DFT results

LaY<sub>3</sub>Al<sub>4</sub>O<sub>12</sub> (space group Im-3m) was studied in PBEsol, where its theoretical bandgap equals 2.96 eV.
Within PET-MAD-S 1.6 (machine-learned potential), AgInBi (space group Imm2) is found to have a formation energy per atom of 0.13 eV atom⁻¹.
A two-dimensional (2D) nanosheet of NiTiO<sub>2</sub>Br<sub>2</sub> (space group Pmm2) (2-layer slab) was studied in rev-vdW-DF2 (remark: doubtful), where its E<sub>vac</sub> − E<sub>F</sub> equals 6.19 eV.
A (1 0 0)-oriented surface of HfO<sub>2</sub> (space group P4<sub>2</sub>/nmc) (3.5 Å thick film) was studied in PBE0@PBE, where its theoretical lowest direct bandgap equals 6.439 eV. In the lab, bulk HfO2 (monoclinic, P21/c) shows a smallest direct gap of 5.61 eV (powder, 300 K, diffuse reflectance).
A (0 0 1)-oriented surface of NiFe (space group Cccm) (8.7 Å thick film) was studied in CHGNet 0.3.0 (machine-learned potential), where its surface energy γ equals 1.57 J/m2.
Within HSE06@PBE, a (1 1 0)-oriented surface of zincblende MgSe (12.6 Å thick film) is found to have a theoretical bandgap of 3.67 eV. When bulk MgSe (zincblende, F-43m) is measured, the band gap is 4.0 eV.
Ag<sub>2</sub>As<sub>2</sub>S<sub>3</sub>Se<sub>3</sub> (space group Cm) was studied in r2SCAN, where its hole effective mass (harmonic mean over directions) equals 0.371 mₑ.
Within r2SCAN+D3(BJ), a two-dimensional (2D) nanosheet of brucite-type H<sub>2</sub>CdO<sub>2</sub> (3-layer slab) (remark: doubtful) is found to have a hole effective mass (harmonic mean over directions) of 1.086 mₑ.